First-principles data

Within PBE, CsCl-type rubidium bromide is found to have a cell volume per atom of 36.5 Å^3/atom. In the lab, RbBr (Fm-3m) shows a volume of 40.65 Å³/atom (diffraction).
Within r²SCAN, hexagonal Sc5Al3N8 (P-6m2) (P-6m2 configuration, 75% heteroatomic pairs) is found to have a formation enthalpy of -1.75 eV/atom.
Hf2Si2SO7 (Cm) (+3.6% shear strain between [100] and [010]) was studied in PBE, where its strain energy equals 2.438 meV per atom and its σ_shear equals 1.720 GPa.
Within PBEsol, cubic MoCo2 (Fd-3m) (ε_biax = +2.4% in the (001) plane) (remark: doubtful) is found to have a strain energy of 17.66 meV per atom.